Simulation summary

compound, symmetry, case, theory, remark, result, measured
RuSn2, I4/mcm, -, r²SCAN, -, a-axis length 6.379 angstrom; unit-cell edge length c 5.774 angstrom, "a = 6.389, c = 5.693 Å (diffraction)"
Hf₂Ta₂NbC₅, #139, "neutral Ta vacancy defect (VTa), calculated in a cell of 50 atoms", GGA-PBEsol, -, mean density of states in a window of roughly ±0.4 eV centred on EF 0.246 states/eV per atom, -
IrSiTe, P21/c, -, r²SCAN, -, volume per atom 19.5 Å3/atom, -
stannite copper zinc germanium selenide, -, -, HSE, doubtful, calculated maximum bandgap in the neighbourhood of the Fermi energy 0.847 eV, Cu2ZnGeSe4 (tetragonal): band gap = 1.63 eV
Cu₂InAlTe₄(100) surface, #82, film thickness 9.1 Å, HSE, -, calculated band gap Eg 1.69 eV, -
Co2PdNi6, C2/m, -, HSE, doubtful: it includes the strain energy of another functional's geometry, ΔHf -0.12 eV per atom, -
LaYGa2, P4/mmm, -, r2SCAN+SOC, -, mean density of states in a window of roughly ±0.4 eV centred on EF 0.503 states/eV per atom, -
Ta₄Ir(100) surface, #87, film thickness 3.6 Å, PET-MAD-S 1.6 (machine-learned potential), -, γ_surf 2.70 J/m2, -
AuCoF₆, #2, "sheet, 3-layer-thick film", r2SCAN+rVV10, -, VBM depth below vacuum 8.68 eV, -
Sc₄Au₃In, #166, "neutral Au vacancy defect (VAu) (14-fold site), calculated in a cell of 32 atoms", r2SCAN+SOC, -, mean density of states in a window of roughly ±0.4 eV centred on EF 0.712 states/eV per atom, -
LaCuHf₂N₄, #63, "Y at the La position (YLa), on 1 of 6 sublattice sites", HSE, doubtful: it includes the strain energy of another functional's geometry, substitution energy E_sub -0.05 eV, -
BaMn₂Bi₂(100) surface, #139, film thickness 9.1 Å, GGA-PBEsol, not the ground state, γ_surf 0.71 J/m2, -
Mg₄Al₂Ta₂SeN₇, #9, middle dopant–dopant configuration, GGA-PBEsol, -, binding energy Eb of the defect pair (negative for attraction) -0.829 eV, -
Mo₃Cr₄(110) surface, #139, film thickness 10.5 Å, HISS, doubtful: it includes the strain energy of another functional's geometry, γ_surf 3.53 J/m2, -
LaOBr (lanthanum oxybromide), -, "(101) film, ~14 Å thick, outermost La replaced by Y", GGA-PBEsol, -, conduction band minimum below the vacuum level 1.46 eV, -
RhNiCu₂(112̄0) surface, #166, film thickness 5.1 Å, HSE, -, calculated band gap Eg 0.00 eV, -